{"formula": "CsBO2", "sg": "#167", "xc": "HSE06", "theoretical band gap [eV]": 5.50}
{"formula": "Cu2CdSiTeSe3", "sg": "#8", "xc": "HSE06", "theoretical band gap [eV]": 1.42}
{"formula": "copper magnesium oxide (Cu2MgO4)", "sg": "#88", "xc": "HSE06", "theoretical band gap [eV]": 2.17}
{"formula": "thallium gallium telluride (TlGaTe2)", "sg": "#140", "case": "start: r²SCAN", "xc": "GW (G₀W₀@r2SCAN)", "theoretical band gap [eV]": 1.24, "measured": "band gap = 0.84 eV (thermal gap from electrical transport)"}
{"formula": "Ga8SbAs7", "sg": "F-43m", "xc": "HSE06", "theoretical band gap [eV]": 0.93}
{"formula": "PbGe(BO3)2", "sg": "#148", "xc": "HSE06", "theoretical band gap [eV]": 5.41}
{"formula": "LiC12", "sg": "P6/mmm", "xc": "r2SCAN+D4", "theoretical band gap [eV]": 0.00, "measured": "band gap = 0 eV (a metal, no gap)"}
{"formula": "Pr3Si2S8Cl", "sg": "#15", "xc": "r2SCAN+rVV10", "remark": "4f levels left out", "theoretical band gap [eV]": 3.13}